First-principles data

TiAl3N4 (Pm-3m, no. 221) by SevenNet-l3i5 (machine-learned potential) -> volume 9 A^3/atom
Hf3N2O3 (Cmcm), at 6 GPa by PBE -> volume 14 A^3/atom
HgCdSe2 (P3m1), at 1 GPa by PBE+SOC -> volume 30 A^3/atom
B2 ScAl, (001)-plane biaxial strain: +2.4% by LDA -> volume 18 A^3/atom
Al3P2As (P3m1, no. 156), -1.5% uniaxial deformation along [1-100] by PET-OMAD-S (machine-learned potential) -> volume 21 A^3/atom
Nb3Sb (Pm-3n), -0.8% biaxial strain in the (001) plane by SevenNet-l3i5 (machine-learned potential) -> volume 19 A^3/atom; vs experiment: unstrained Nb3Sb (Pm-3n): volume = 18.19 Å³/atom (diffraction)
zinc-blende tin carbide, -1.6% uniaxial deformation along [110] by PET-MAD-S 1.6 (machine-learned potential) -> volume 16 A^3/atom
C15 yttrium dialuminide by WC -> volume 20 A^3/atom
ScInN2 (P4/mmm, no. 123) by PBEsol -> volume 12 A^3/atom
Ruddlesden-Popper Sr2HfO4 by PBE -> volume 16 A^3/atom
Au2ZnSnSe4 (I-42m) by r2SCAN -> volume 26 A^3/atom
FeCo3Ni (Cm, no. 8) by PBEsol -> volume 11 A^3/atom